r2SCAN gives Fe [I4/mmm] (-1.5% biaxial strain parallel to (001)) a cell volume per atom of 11.1 A^3/atom. In experiments on unstrained Fe (Im-3m), the volume is 11.76 Å³/atom (298 K, diffraction).
PBE predicts that ordered MnS0.5Se0.5 [P3m1] (remark: doubtful: it includes the strain energy of another functional's geometry) has a ΔEf of -0.37 eV per atom.